Calculated properties

ZrPd2In in P63/mmc, no. 194 by PBEsol → elastic stiffness constant C33 241.9 GPa, elastic stiffness constant C44 31.17 GPa, Poisson's ratio (Hill) 0.362, polycrystalline longitudinal elastic wave velocity vl 4.725 km s⁻¹, speed of sound (shear waves, polycrystal) 2.198 km s⁻¹, Debye temperature from elastic wave velocities 280.3 K; vs measured: ZrPd2In (Fm-3m): Debye temperature = 221 K (polycrystal, calorimetric, T^3 term of low-temperature heat capacity in 5 kOe)
PbCdSn2Se4 in C2/m, no. 12, +3% (010) biaxial strain, out-of-plane dimension fixed by DSH+SOC → theoretical minimum direct band gap 0.935 eV